DFT (r2SCAN) run on trigonal HfZrO (space group P3m1) finished: mean atomic volume = 15.7 Å³/atom
hybrid DFT (HSE06) run on SiC (space group P3m1), +3% biaxial strain in the (11-20) plane finished: mean atomic volume = 10.8 Å³/atom; vs experiment: unstrained SiC (R3m): volume 10.35 Å³/atom (diffraction)
DFT (PBEsol) run on rhombohedral Lu2OSeF2 (space group R-3m), +2% equibiaxial strain in (11-20) finished: strain energy per atom = 6.537 meV/atom, mean in-plane stress (negative in compression) = 3.419 GPa
hybrid DFT (HSE06) run on orthorhombic Gd2Co5IrPt4 (space group Immm) (remark: doubtful: the cell isn't fully relaxed) finished: electronic DOS in a window of about ±0.4 eV centered on the Fermi energy = 0.369 states/eV per atom, spin polarization ratio near the Fermi energy = -19.97 %, maximum local spin moment = 6.963 Bohr magnetons, enthalpy of mixing ΔH_mix from the P6/mmm end members GdIr3Pt2 and GdCo3Pt2 = -21.74 meV/atom
DFT (r2SCAN) run on trigonal K3LuTa2O8 (space group P-3m1) finished: CBM effective mass = 0.53 m₀
LDA (VWN) run on hexagonal BaZn5 (space group P6/mmm) finished: electronic DOS in a window of about ±0.2 eV centered on the Fermi energy = 0.478 states/eV per atom
DFT (r2SCAN) run on triclinic CuGeF6 (space group P-1) (remark: doubtful) finished: CBM effective mass = 6.27 m₀
PET-MAD-S 1.6 (machine-learned potential) run on rhombohedral KNaO6At2 (space group R3) finished: speed of sound (shear waves, polycrystal) = 1.795 km s⁻¹, Debye temperature (elastic) = 234.7 K